Calculated properties

| Crystal | Symmetry | Case | Functional | Remark | Result | measured |
|---|---|---|---|---|---|---|
| Ga4Ba5Te4S7 | Imm2 | - | r²SCAN+rVV10 | - | spontaneous polarization P_s 22.9 μC cm⁻²; upper limit of the energy barrier to polarisation reversal 155 meV/atom; potential-well depth of the polar phase (upper limit) 155 meV/atom; upper limit of the intrinsic coercive field 59.6 MV/cm; excess energy of the non-polar reference phase over the polar crystal 155 meV/atom | - |
| MoO2F2 | Cmcm | - | r²SCAN+rVV10 | - | rms displacement u_rms of Mo along [100] at T = 298 K 0.073 angstrom; RMS atomic displacement (Mo, b axis, 298 K) 0.073 angstrom; u_rms of Mo along c at 298 K 0.093 angstrom; rms displacement u_rms of O along [100] at T = 298 K 0.100 angstrom; RMS atomic displacement (O, b axis, 298 K) 0.104 angstrom; u_rms of O along c at 298 K 0.128 angstrom | - |
| InPSe3S | P1 | - | r²SCAN+rVV10 and r²SCAN | signs depend on the cell's orientation | piezoelectric strain tensor component d11 0.9 pC/N; piezoelectric strain tensor component d12 2.0 pC/N; piezoelectric strain tensor component d13 -0.8 pC/N; piezoelectric strain tensor component d14 1.1 pC/N; piezoelectric strain tensor component d15 -1.0 pC/N; piezoelectric strain tensor component d16 1.0 pC/N | - |
| MgZn2IrO6 | R3 | - | r²SCAN and HSE06 | - | electronic dielectric constant 6.85; ε_ion 16.3; refractive index n 2.62; refractive index anisotropy (Δn) 0.114; reflectance R (hν < E_g) 0.200; electronic polarizability volume 16.5 Å³ per formula unit | - |
| TiPtO4 | I4_1md | - | DFT-r2SCAN | - | conduction-band Fröhlich electron–phonon coupling constant 1.46; stabilisation energy of the electron polaron 86 meV; electron polaron mass 1.3 mₑ; hole polaron coupling constant (Froehlich alpha) 1.77; polaron binding energy for holes 105 meV; polaron-renormalized hole effective mass 2.1 mₑ | - |
| MgNiGa2 | Cmcm | - | DFT-r2SCAN | - | Drude plasma energy 6.0 eV; root mean square electron velocity on the Fermi surface 0.80 ×10⁶ m/s; logarithmic average phonon frequency ω_log 16 meV; Allen–Dynes root-mean-square phonon frequency ω_2 19 meV; electron-phonon coupling constant λ times mean square phonon energy 120 meV²; phonon energy at which the cumulative electron-phonon coupling λ(ω) reaches half its total 17 meV | - |
| ZnHf2 | I4/mmm | - | DFT-r2SCAN | - | u_rms of Hf along c at 298 K 0.075 angstrom; u_rms,⊥c(Hf, 298 K) 0.072 angstrom; u_rms of Zn along c at 298 K 0.089 angstrom; u_rms,⊥c(Zn, 298 K) 0.099 angstrom | - |
| Al5Ru6Nb | Immm | - | DFT-r2SCAN | - | λ 0.29; relative contribution of the three lowest phonon branches to λ 16 %; critical temperature for superconductivity 0.00 K; T_c (anisotropic) 0.00 K; renormalized Sommerfeld coefficient γ_0(1 + λ_ep) 24 mJ/(K² mol of formula units); N(E_F) for both spins 0.65 per eV per atom | - |
| ErPO4 | I41/amd | - | DFT-r2SCAN | - | highest polar longitudinal optical phonon frequency 1191 cm^-1 | - |
| WCl3 | P1 | at 300 K | r²SCAN+U+rVV10 | - | cubic anharmonic force as a percentage of the harmonic force at classical thermal displacements 16; percentage contribution of four-phonon processes to the scattering of heat-carrying phonons 14; percent of lattice heat conduction due to interband phonon tunneling 9 | - |
| Cu2Mg2Ca3As4 | P-3m1 | valence-band holes | r²SCAN + SOC | The undoped crystal's own electrons and holes change the coefficient by 10 μV/K or more up to 10¹⁸ per cm³ at 600 K and up to 10¹⁹ at 900 K, and the second set's often at heavier doping and lower temperature too. Those values hang on the gap, and on giving electrons and holes the same relaxation time. r2SCAN usually makes a gap too narrow. HSE06 gives these bands a gap of 0.87 eV | thermoelectric power (TEP) at 900 K with doping of 1e+18 per cubic centimetre 144 μV K⁻¹; thermoelectric power (TEP) at 900 K with doping of 1e+19 per cubic centimetre 282 μV K⁻¹; thermoelectric power (TEP) at 900 K with doping of 1e+20 per cubic centimetre 159 μV K⁻¹ | - |
| Cr8GaZn3S16 | R3m | at 600 K | DFT-r2SCAN | - | wavenumber below which vibrational modes carry 50% of the heat current 68 cm^-1; wavenumber below which vibrational modes carry 90% of the heat current 142 cm^-1 | - |
| Ho2HgO4 | C2/m | at 600 K | DFT-r2SCAN | - | κ_L 2.6 W/m·K; isotopically pure lattice thermal conductivity 2.6 W/m·K; κ_L at 100 nm grain size 2.0 W/m·K; lattice contribution to the thermal diffusivity 0.96 mm²/s; isochoric volumetric heat capacity 2.70 MJ/(m³ K); C_v-weighted anharmonic phonon linewidth as % of frequency 5.1 | - |
| IrPSe | Pca2_1 | at 600 K | DFT-r2SCAN | - | wavenumber below which vibrational modes carry 50% of the heat current 85 cm^-1; wavenumber below which vibrational modes carry 90% of the heat current 142 cm^-1 | - |
| rock-salt AgCl | Fm-3m | - | DFT-r2SCAN | - | phonon free energy at 50 K 16 meV/atom; phonon free energy at 100 K 7 meV/atom; phonon free energy at 200 K -25 meV/atom; phonon free energy at 298 K -69 meV/atom; phonon free energy at 600 K -249 meV/atom; phonon free energy at 1000 K -547 meV/atom | - |
| Ti2FeMnO6 | P1 | - | r²SCAN+U | - | phonon free energy at 50 K 67 meV/atom; phonon free energy at 100 K 66 meV/atom; phonon free energy at 200 K 58 meV/atom; phonon free energy at 298 K 44 meV/atom; phonon free energy at 600 K -38 meV/atom; phonon free energy at 1000 K -201 meV/atom | - |
| Dy2SrO4 | Pnma | - | DFT-r2SCAN | - | average phonon frequency of the Sr atoms 140 cm^-1; average phonon frequency of the Dy atoms 144 cm^-1; average phonon frequency of the O atoms 377 cm^-1 | - |
| AuSiAs | C2 | at 600 K | DFT-r2SCAN | - | cubic anharmonic force as a percentage of the harmonic force at classical thermal displacements 21; percentage contribution of four-phonon processes to the scattering of heat-carrying phonons 15; percent of lattice heat conduction due to interband phonon tunneling 0.00 | - |
| MoS2 | P6_3/mmc | - | r²SCAN+rVV10 | has imaginary modes; without LO-TO splitting | highest optical phonon frequency at Γ 474 cm^-1 | highest zone-centre phonon 470 cm⁻¹ (300 K, infrared reflectivity) |
| Cr4MgCu2S8 | R-3m | - | DFT-r2SCAN | - | u_rms of S along c at 298 K 0.075 angstrom; u_rms,⊥c(S, 298 K) 0.076 angstrom | - |
| GaMnB | Cmmm | - | DFT-r2SCAN | without LO-TO splitting | highest optical phonon frequency at Γ 910 cm^-1 | - |
| AlZnPSe | R3m | - | DFT-r2SCAN | signs depend on the cell's orientation | second-harmonic generation coefficient d33 21.4 pm/V; second-harmonic generation coefficient d22 -15.0 pm/V; second-harmonic generation coefficient d31 -11.8 pm/V | - |
| SnBi2CaO6 | R3 | valence-band holes | r²SCAN + SOC | The holes are so heavy that they may hop rather than move in bands, which the calculation assumes | thermoelectric power (TEP) at 600 K with doping of 1e+18 per cubic centimetre 824 μV K⁻¹; thermoelectric power (TEP) at 600 K with doping of 1e+19 per cubic centimetre 626 μV K⁻¹; thermoelectric power (TEP) at 600 K with doping of 1e+20 per cubic centimetre 427 μV K⁻¹; thermoelectric power (TEP) at 600 K with doping of 1e+21 per cubic centimetre 226 μV K⁻¹ | - |
| Tl2Te3 | C2/c | - | HSE06 + SOC | - | intrinsic thermopower at 600 K with a scattering rate proportional to the density of states -486 μV K⁻¹; intrinsic thermopower at 900 K with a scattering rate proportional to the density of states -350 μV K⁻¹ | - |